## La5SnTe4 (lanthanum tin telluride) (space group I4/m)
r²SCAN+rVV10 results
resistivity times mean free path along worst axis: 23.9 ×10⁻¹⁶ Ω m²

## BaCu2SnS4 (barium copper tin sulfide) (space group P3121)
r²SCAN results
bulk over shear modulus: 2.12
longitudinal sound speed: 4.58 km/s
transverse sound speed: 2.46 km/s
mean sound speed: 2.75 km/s
Debye temperature: 287 K
minimum lattice thermal conductivity: 0.65 W/(m K)
observed: Debye temperature = 275 K (from the low-temperature heat capacity, on a polycrystal)

## intermetallic MgIr2Al (space group Fm-3m)
r²SCAN results
shear modulus: 121 GPa
Young's modulus: 304 GPa
Poisson ratio: 0.26
density: 13 g/cm³
hydrostatic bulk modulus: 208 GPa
universal anisotropy index: 0.02

## intermetallic YbOs2Al10 (space group Cmcm)
r²SCAN results
bulk modulus: 126 GPa

## ScHf2P (scandium hafnium phosphide) (space group Cmcm)
r²SCAN results
plasma frequency: 2.84 eV
rms Fermi velocity: 3.47 ×10⁵ m/s
resistivity times mean free path: 23.2 ×10⁻¹⁶ Ω m²
lowest plasma frequency: 1.63 eV
highest plasma frequency: 3.90 eV
resistivity times mean free path along best axis: 12.7 ×10⁻¹⁶ Ω m²

## NaCdZn2F7 (sodium cadmium zinc fluoride) (space group Imma)
r²SCAN shifted to the HSE06 gap results
refractive index at 589 nm (along a): 1.50
refractive index at 589 nm (along b): 1.50
refractive index at 589 nm (along c): 1.49

## La3Ag4Ga4 (space group Immm)
r²SCAN results
bulk modulus: 70 GPa

## CsVF5 (cesium vanadium fluoride) (space group C2/c)
r²SCAN+U results
distance to the next valence band of its spin: 0.00 eV
distance to the valence top of the other spin: 2.28 eV

## MgIrZnSi (magnesium iridium zinc silicide) (space group P63mc)
r²SCAN results
resistivity times mean free path along worst axis: 136 ×10⁻¹⁶ Ω m²

## La2CoIrO6 (lanthanum cobalt iridium oxide) (space group P21/c)
HSE results
computed band gap: 1.4 eV
observed: band gap = 0.26 eV (thermal activation of resistivity)

## In3SnBr5 (indium tin bromide) (space group P212121)
r²SCAN+rVV10 shifted to the HSE06 gap results
refractive index at long wavelengths: 2.53
electronic permittivity: 6.38
refractive index at 589 nm: 2.80
birefringence at long wavelengths: 0.076
birefringence at 589 nm: 0.125
onset of direct absorption at 1 per μm: 2.78 eV

## Sr5V3O12(O2) (space group P63/m)
r²SCAN results
electrons per atom (filled shells, V 3d): 3.0
electrons per atom (filled shells, O 2p): 4.9